First-principles data

Formula & Symmetry & Case & Functional & Remark & Result & experimental value \\
\hline
Hf3Ti2MoN6 & Pm & -2.4% biaxial strain in the (010) plane & r2SCAN & - & lattice constant a 5.318 Å; lattice constant b 3.170 Å; lattice constant c 7.362 Å; density 10.85 g/cm³; mean distance to the nearest neighbour 2.118 Å; shortest distance from N to its first shell of neighbours 2.003 Å & - \\
InBC & #194 & - & PBE & - & density of states within about 0.2 eV of the Fermi level 0.270 states/eV per atom & - \\
cubic BaSnO3 & #221 & - & AM05 & - & volume 14.4 Å³ per atom & volume = 13.87 Å³/atom (diffraction) \\
ordered NbAs0.25P0.75 & #5 & +1.5% equibiaxial strain in (001), other strain components zero & PBE & - & energy relative to the unstrained cell 9.431 meV/atom; mean in-plane stress, positive in tension 6.208 GPa & - \\
BeZnO2 & #122 & - & mBJ & doubtful & hole mass (harmonic mean over directions) 2.056 m_e & - \\
BaSb2O6 & #162 & - & PBE & - & computed smallest direct gap 3.190 eV & - \\
AgBiNCl & #160 & - & rev-vdW-DF2 & - & formation energy 0.08 eV per atom & - \\
HfTi2VS8 & Pmmm & -2% biaxial strain in the (100) plane & SevenNet-0 (machine-learned potential) & - & energy relative to the unstrained cell 6.022 meV/atom; mean in-plane stress, positive in tension -2.410 GPa & - \\
ordered Sn0.5Ge0.5Sb2Se4 & #166 & - & r2SCAN & doubtful: it includes the strain energy of another functional's geometry & formation energy -0.25 eV per atom & - \\
Al2AsBi & #156 & fixed Al2AsSb cell & PET-OMat-S (machine-learned potential) & without LO-TO splitting & highest zone-center phonon frequency 355 cm⁻¹ & - \\
ordered Cd0.25Zn0.75S & #156 & +0.8% uniaxial deformation along [0001] & PBE & - & lattice constant a 3.911 Å; lattice constant c 13.07 Å; density 4.189 g/cm³; mean distance to the nearest neighbour 2.385 Å; shortest distance from Cd to its first shell of neighbours 2.506 Å; longest distance from Cd to its first shell of neighbours 2.560 Å & - \\
InSbTe3 & - & two-dimensional (2D) nanosheet, +0.75% in-plane biaxial strain & PBEsol & - & mean distance to the nearest neighbour 2.965 Å; height between the outermost atoms 7.009 Å; shortest distance from In to its first shell of neighbours 2.868 Å; longest distance from In to its first shell of neighbours 3.130 Å & - \\